DFT results

orthorhombic Sc2InN3 (Immm, orthorhombic), P = 6 GPa by PET-MAD-S 1.6 (machine-learned potential) -> average volume per atom 11.4 A^3/atom
tetragonal ordered Mg0.6Zn0.4O (I4/mmm, tetragonal), P = 20 GPa by GGA-PBE -> average volume per atom 8.9 A^3/atom
TaNbN2 (P-6m2), +1.5% uniaxial strain along [11-20] by GGA-PBE -> average volume per atom 11.0 A^3/atom
pyrargyrite Ag3SbS3 (R3c) by LDA -> average volume per atom 20.4 A^3/atom; vs experiment: volume = 21.91 Å³/atom (diffraction)
B20 NiSi by GGA-PBE -> average volume per atom 11.5 A^3/atom; vs experiment: NiSi (Pnma): volume = 12.15 Å³/atom (diffraction)
monoclinic ordered MoAs0.75P0.25 (C2, monoclinic) by LDA -> average volume per atom 15.2 A^3/atom
ε-Cu3Sn (Pmmn, orthorhombic) by PET-OMAD-S (machine-learned potential) -> average volume per atom 13.8 A^3/atom; vs experiment: volume = 14.05 Å³/atom (diffraction)
cubic Y3TlZnP4 (P-43m, cubic), P = 2 GPa by BLYP -> average volume per atom 30.4 A^3/atom
CsCuO (I4/mmm) by GGA-PBEsol -> average volume per atom 23.5 A^3/atom; vs experiment: CsCuO (Ama2): volume = 25.60 Å³/atom (diffraction)
NbWTe4 (P-6m2), +2% uniaxial strain along [1-100] by rev-vdW-DF2 -> average volume per atom 26.2 A^3/atom
L10 TiGa by SCAN -> average volume per atom 15.4 A^3/atom
hexagonal Hf5ZrN6 (P-62m, hexagonal), +0.75% [0001] uniaxial strain by GGA-PBE -> average volume per atom 11.9 A^3/atom
PbMoO2S (P4/mmm) by MACE-MPA-0 (machine-learned potential) -> average volume per atom 17.4 A^3/atom
monoclinic ordered Si0.125Ge0.875 (Cm, monoclinic) by r²SCAN -> average volume per atom 22.4 A^3/atom
hexagonal La5AgPb3 (P6_3/mcm, hexagonal) by r²SCAN -> average volume per atom 32.6 A^3/atom
trigonal Mg3SSeTe (P3m1, trigonal), +0.5% [11-20] uniaxial strain by CHGNet 0.3.0 (machine-learned potential) -> average volume per atom 27.8 A^3/atom